When monoclinic In₂Ga₂BAlAs₆ (space group Cm, monoclinic) is calculated with PET-MAD-S 1.6 (machine-learned potential), the G_Hill is 39.95 GPa, the modulus of elasticity (Hill average) is 100.1 GPa, the ω_max(Γ) of the simulation cell is 574.7 cm-1 and the ΔE_mix vs. Cm In₂Ga₃AlAs₆ and Cm In₂B₃AlAs₆ is 9.942 meV/atom.

When S substituting for N (next to 3 V and 3 Zr) in ZrV2CN2 (space group P3m1) (12.5% S) is calculated with DFT-r2SCAN, the a-axis length is 3.096 Å, the cell parameter along the c axis is 7.588 Å, the mean distance between the dopant and its 6 nearest neighbours is 2.441 Å and the volumetric strain based on volume per atom is 5.698 %.

When the (110) surface of Sn7S2Se5 (space group C2/m) (8.1 Å film) is calculated with vdW-DF, the ionization potential is 4.84 eV.

When a (110) film of TaB (about 11 Å thick, with Hf for the outermost Ta) is calculated with DFT-PBE, the work function φ is 3.66 eV.

When the orthorhombic Cd₃SSe₂ (010) surface (space group Imm2, orthorhombic) (d_slab = 19.1 Å) is calculated with DFT-PBE, the CBM depth below vacuum is 4.77 eV.

When a two-dimensional structure of monoclinic Mo₂S₃Se (space group Pm, monoclinic) (1L) is calculated with rVV10 (remark: doubtful), the ionization potential is 6.12 eV.

We ran PBE+D3(BJ) on a sheet of CuSnO2 (space group P4mm) (3 layers) (remark: doubtful) and found that its electronic density of states near the Fermi level (within about 0.2 eV) is 0.301 states/eV per atom.

When the monoclinic BiS₂ (001) surface (space group C2/m, monoclinic) (d_slab = 4.4 Å) is calculated with DFT-PBEsol, the CBM depth below vacuum is 4.14 eV.

When a neutral S vacancy defect in 2H-MoS₂ (space group P6₃/mmc, hexagonal) (S-rich limit, 24-atom supercell) is calculated with DFT (LDA) (remark: doubtful: it includes the strain energy of another functional's geometry), the E_form is 3.42 eV.

When a two-dimensional structure of triclinic Sn₃Se₂S₄ (space group P1̄, triclinic) (1L) is calculated with r2SCAN+D3(BJ)-ATM, the ionization potential is 6.76 eV.

When tetragonal Cd₂SeTe (space group P4̄m2, tetragonal) (+2% biaxial strain in the (001) plane) is calculated with DFT-PBEsol, the a-axis length is 4.547 Å and the cell parameter along the c axis is 6.038 Å.

We ran DFT-PBE on the rhombohedral In₅P₃Sb₂ (112̄0) surface (space group R3m, rhombohedral) (d_slab = 8.7 Å) and found that its ionization potential is 4.88 eV.

In experiments on LiZnP (F-43m), the band gap is 2.04 eV (optical measurement at room temperature). We ran HSE06@PBE on Nowotny–Juza LiZnP and found that its calculated energy band gap is 1.98 eV.

We ran GFN1-xTB (tight binding) on orthorhombic Si₂CGe (space group Pmn2₁, orthorhombic) and found that its electronic density of states near the Fermi level (within about 0.4 eV) is 0.064 states/eV per atom.

When the orthorhombic SrCu₂O₃ (100) surface (space group Cmmm, orthorhombic) (d_slab = 4.0 Å) is calculated with DFT-PBE, the ionization potential is 4.50 eV.

We ran DFT-r2SCAN on neutral antisite Au on the In sublattice (4-fold site) in hexagonal RbAu₄In₆ (space group P6̄m2, hexagonal) (cell size N_atoms = 33) (remark: doubtful) and found that its electronic density of states near the Fermi level (within about 0.4 eV) is 0.308 states/eV per atom.

We ran r2SCAN+rVV10 on SiGe5N8 (space group I-4) (remark: doubtful: it includes the strain energy of another functional's geometry) and found that its ΔE_mix vs. I4̄3d Ge₃N₄ and I4̄3d Si₃N₄ is 4.604 meV/atom.

When neutral H in an interstitial position in monoclinic Sb₈Se₅S₇ (space group Pm, monoclinic) (40-atom host supercell, chemical potentials taken from the elemental phases) is calculated with r2SCAN+D3(BJ), the E_form is 0.91 eV.

When the (100) surface of tetragonal SrTiO3 (space group I4/mcm) (8.2 Å film) is calculated with DFT-PBE (remark: doubtful: it includes the strain energy of another functional's geometry), the specific surface energy is 0.96 J m-2.

We ran HSE06@PBE on the rhombohedral NaYS₂ (112̄0) surface (space group R3̄m, rhombohedral) (d_slab = 9.8 Å) and found that its calculated direct band gap is 3.038 eV.

When the trigonal B₃N₂P (112̄0) surface (space group P3m1, trigonal) (d_slab = 4.1 Å) is calculated with DFT-r2SCAN, the work function φ is 5.26 eV.

When neutral interstitial C in triclinic Zr₈CN₇ (space group P1̄, triclinic) (32-atom host supercell, chemical potentials taken from the elemental phases) is calculated with PET-MAD-S 1.6 (machine-learned potential), the E_form is 4.06 eV.

We ran PET-OMat-S+D3(BJ) (machine-learned potential) on the (100) surface of K3Na2Cl5 (space group Immm) (8.3 Å film) and found that its specific surface energy is 0.39 J m-2.

We ran DFT-PBEsol on a neutral N vacancy defect (site 2 of 2) in delta-MoN (space group P6₃mc, hexagonal) (cell size N_atoms = 32) and found that its electronic density of states near the Fermi level (within about 0.4 eV) is 0.428 states/eV per atom.